First-principles data

Within SOGGA, Na2IrF6 in P-31m is found to have a density of states within about 0.2 eV of the Fermi level of 0.832 states/eV per atom, a spin polarisation near the Fermi level of -97.93 % and a largest spin moment on one atom of 0.694 μB.
Al1 Fe2 Rh2 Si1 Ti2 in P-4m2, no. 115 (lattice fixed to that of Ti2Fe2Rh2GaAl) was studied in AM05, where its calculated band gap equals 0.00 eV.
Within optB88-vdW, Cu3SbSe4 in I-42m (+2% uniaxial strain along [001], other dimensions held) is found to have a density of states within about 0.2 eV of the Fermi level of 0.331 states/eV per atom.
Ag2 Pd5 Te1 in I4mm, no. 107 (+2.4% axial strain along [001] at fixed cross-section) was studied in DFT-r2SCAN, where its mean distance to the nearest neighbour equals 2.679 Å, its shortest distance from Ag to its first shell of neighbours equals 2.814 Å and its longest distance from Ag to its first shell of neighbours equals 2.987 Å.
Al1 Ta1 Zr1 in P6_3/mmc, no. 194 was studied in DFT-PBEsol, where its energy of formation equals -0.26 eV/atom.
As1 Hg1 P1 in C2, no. 5 was studied in DFT-HSE06 (remark: doubtful: it includes the strain energy of another functional's geometry), where its energy of formation equals 0.14 eV/atom.
CoNi3In2 in Cm was studied in HSEsol, where its density of states within about 0.4 eV of the Fermi level equals 0.290 states/eV per atom, its spin polarisation near the Fermi level equals -8.45 % and its largest spin moment on one atom equals 1.887 μB.
Within rev-vdW-DF2, W2MoVTe8 in P3m1 (-0.75% biaxial strain in the (0001) plane) is found to have a net moment of 0.06 μB/atom.
C4H5N3O2 in P1, no. 1 (external pressure of 2 GPa) was studied in PET-OMat-S+D3(BJ) (machine-learned potential) (remark: doubtful: it relaxed to a cell whose proportions differ from the given one's by over 8%), where its volume equals 8.5 Å³/atom. In the lab, C4H5N3O2 (P1) at ambient pressure shows a volume of 9.69 Å³/atom (105 K, diffraction).
Within r2SCAN+D3(BJ), As2 O9 S2 in P2_1/c, no. 14 (external pressure of 1.5 GPa) (remark: without LO-TO splitting) is found to have a top optical phonon of 1307 cm-1.
Ge3 La3 Ru2 in C2/m, no. 12 (under biaxial strain of +2% in the (010) plane, other dimensions fixed) was studied in PET-OMAD-S (machine-learned potential), where its energy relative to the unstrained cell equals 8.803 meV/atom and its mean in-plane stress, positive in tension equals 2.964 GPa.
Within PBE0, Al1 Ga1 In1 Sb3 in P3m1, no. 156 is found to have a calculated smallest direct gap of 1.033 eV.